DFT results

[hybrid DFT (HSE06)] orthorhombic SnSr₃Te₄ (Pmm2), uniaxial [001] strain of +2%: theoretical band gap = 1.31 eV
[EAM (force field)] tetragonal AgCo₄Ti₅ (P4/mmm), uniaxial [110] strain of +0.5% (remark: doubtful: it relaxed to a cell whose proportions differ from the given one's by over 8%): volume = 14.9 Å³ per atom
[DFT (PBEsol)] monoclinic Al₅As₂N₂Sb (Cm): volume = 17.4 Å³ per atom
[OFR2] rhombohedral Br₆KRe (R3̄) (remark: doubtful: it includes the strain energy of another functional's geometry): energy of formation = -0.86 eV per atom
[DFT (PBEsol)] RhNi6Au (P4/mmm): energy of formation = 0.05 eV per atom
[DFT (r2SCAN)] triclinic CsH₅O₈P₂ (P1̄), biaxially strained by +1.5% in the (100) plane (remark: doubtful): hole mass (harmonic mean over directions) = 9.086 m_e
[WC] Co7Cu (Fm-3m): net moment = 1.37 μB per atom
[SCAN0] Hg2GeS4 (I-42m): theoretical smallest direct gap = 2.825 eV, median energy of the optical transitions = 6.955 eV
[GLLB-SC] PbHgSe2 (Pmc21): hole mass (harmonic mean over directions) = 0.629 m_e
[MACE-MPA-0 (machine-learned potential)] Ge5Si7C4 (Pm), -1% uniaxial strain along [001]: energy relative to the unstrained cell = 0.504 meV/atom, uniaxial stress, positive in tension = -1.026 GPa
[optB88-vdW] tetragonal MnNi₅Pt₄ (P4/m): density of states within about 0.2 eV of the Fermi level = 1.466 states/eV per atom, spin polarisation near the Fermi level = -16.98 %, largest spin moment on one atom = 3.261 μB
[TASK] trigonal Al₃O₁₄SbSi₂Sr₃ (P321): mean electron mass = 0.78 electron masses
[HSE06@PBE] SnTe, two-dimensional structure: ionization potential = 4.01 eV
[DFT (PBEsol)] tetragonal Cl₁₀CsLiSn₄ (I422): hole mass (harmonic mean over directions) = 1.371 m_e
[DFT (r2SCAN)] TaO3 (Pm-3m): density of states within about 0.4 eV of the Fermi level = 0.704 states/eV per atom
[DFT (PBEsol)] orthorhombic BiGeSe₂Y₄ (Imma), biaxially strained by -3% in the (001) plane: density of states within about 0.4 eV of the Fermi level = 0.287 states/eV per atom, energy relative to the unstrained cell = 30.30 meV/atom, mean in-plane stress, positive in tension = -6.826 GPa
[DFT (PBEsol)] tetragonal Al₂CrFe₅ (I4/mmm), uniaxial [001] strain of -2.4%: lattice constant a = 3.973 Å, lattice constant c = 11.05 Å, density = 7.336 g/cm³, mean distance to the nearest neighbour = 2.400 Å, shortest distance from Al to its first shell of neighbours = 2.454 Å, longest distance from Al to its first shell of neighbours = 2.809 Å
[SCAN] RbLaSe2 (R-3m): mean electron mass = 0.62 electron masses
[hybrid DFT (HSE06)] monoclinic Cd₄HgS₄Te (Cm), biaxially strained by -1.6% in the (001) plane: longest distance from S to its first shell of neighbours = 2.569 Å, strain normal to the (001) plane = 1.964 %
[DFT (r2SCAN)] NbTa7 (P4/mmm): density of states within about 0.2 eV of the Fermi level = 1.312 states/eV per atom
[vdW-DF-cx] ilmenite LiNbO₃, uniaxial [11̄00] strain of +2.25% (remark: doubtful): hole mass (harmonic mean over directions) = 1.843 m_e
[DFT (r2SCAN)] Ba2FeH6 (Fm-3m): reflectance at 589 nm = 14.52 %, refractive index at 589 nm = 2.229, extinction coefficient at 589 nm = 0.065, refractive index at 193 nm = 2.081, extinction coefficient at 193 nm = 0.720
[hybrid DFT (HSE06)] orthorhombic Co₃Ga (Cmcm), ferromagnetic (remark: doubtful: the cell isn't fully relaxed): theoretical band gap = 0.00 eV
[DFT (PBEsol)] monoclinic Ba₂O₈Si₃ (P2₁), +1.5% (001) biaxial strain, out-of-plane dimension fixed: static permittivity = 10.8 [experiment: unstrained Ba2O8Si3 (P21/c): static permittivity = 8.2 (polycrystal, 98.6% dense, Hakki-Coleman resonator)]